Calculated properties

We ran r2SCAN on MnAs (P3m1) and found that its volume is 19 Å^3/atom. In experiments on MnAs (Pnma), the volume is 16.73 Å³/atom (diffraction). We ran r2SCAN+U on CsMnCl3 (cesium manganese chloride) (R-3m) and found that its volume is 28 Å^3/atom. As measured, it has a volume of 27.94 Å³/atom (diffraction). When MnTi2Cl6 (C2/c) is calculated with r2SCAN+U, the volume is 24 Å^3/atom. We ran r2SCAN on KSrAs (P4/nmm) and found that its volume is 38 Å^3/atom.